Computed values

formula	space group	system	theory	remark	result	experimental value
MnP-type nickel monosilicide	-	at 4 gigapascals	GGA-PBE	-	N(E) within ~0.2 eV of E$_F$ 0.234 states/eV per atom	-
Hf$_2$Ba$_2$SiCl$_5$	Immm	-	GGA-PBEsol	-	N(E) within ~0.2 eV of E$_F$ 0.268 states/eV per atom	-
As	Cmce	-	r2SCAN+D3(BJ)	-	N(E) within ~0.2 eV of E$_F$ 0.051 states/eV per atom	-
PdAuSn8	C222	-	GGA-PBEsol	doubtful	N(E) within ~0.2 eV of E$_F$ 0.443 states/eV per atom	-
Ag	R-3m	at 2 GPa	SCC-DFTB (tight binding)	-	N(E) within ~0.2 eV of E$_F$ 0.345 states/eV per atom; avg. Fermi velocity v$_F$ 11.00 10⁵ m/s	-
ZrMoN2	R-3m	-	DFT-LDA	-	N(E) within ~0.2 eV of E$_F$ 0.533 states/eV per atom; avg. Fermi velocity v$_F$ 4.860 10⁵ m/s	-
L10 NiFe	P4/mmm	-	DFT-LDA	-	N(E) within ~0.2 eV of E$_F$ 0.800 states/eV per atom; avg. Fermi velocity v$_F$ 3.706 10⁵ m/s; spin polarization around the Fermi energy -2.80 %; maximum atom-resolved spin moment 2.279 μB	NiFe (alloy, Fm-3m): ordered moment 2.6 μB (for Fe, neutron diffuse scattering)
Sn$_2$Cu$_3$Ni$_3$	Amm2	(001)-plane biaxial strain: -4.5%, cell clamped out of plane	GGA-PBE	-	N(E) within ~0.2 eV of E$_F$ 0.499 states/eV per atom; E$_{strain}$ 63.20 meV atom⁻¹; mean in-plane stress (negative in compression) -18.25 GPa	-
Hg3Zn	Pm-3m	-	PW91	-	N(E) within ~0.2 eV of E$_F$ 0.358 states/eV per atom; avg. Fermi velocity v$_F$ 9.897 10⁵ m/s	-
NiSBr	-	two-dimensional (2D) nanosheet, uniaxially strained by +3% along a shortest lattice vector	revPBE	-	N(E) within ~0.2 eV of E$_F$ 0.717 states/eV per atom; E$_{strain}$ 5.909 meV atom⁻¹; 2D uniaxial stress σ (positive in tension) 2.127 N/m	-
TaGeSi	I4mm	-	GGA-PBE	-	N(E) within ~0.2 eV of E$_F$ 0.284 states/eV per atom; avg. Fermi velocity v$_F$ 7.648 10⁵ m/s	-
HgAc$_4$CdGe$_2$	R$\bar{3}$m	-	GGA-PBEsol	-	N(E) within ~0.2 eV of E$_F$ 0.966 states/eV per atom	-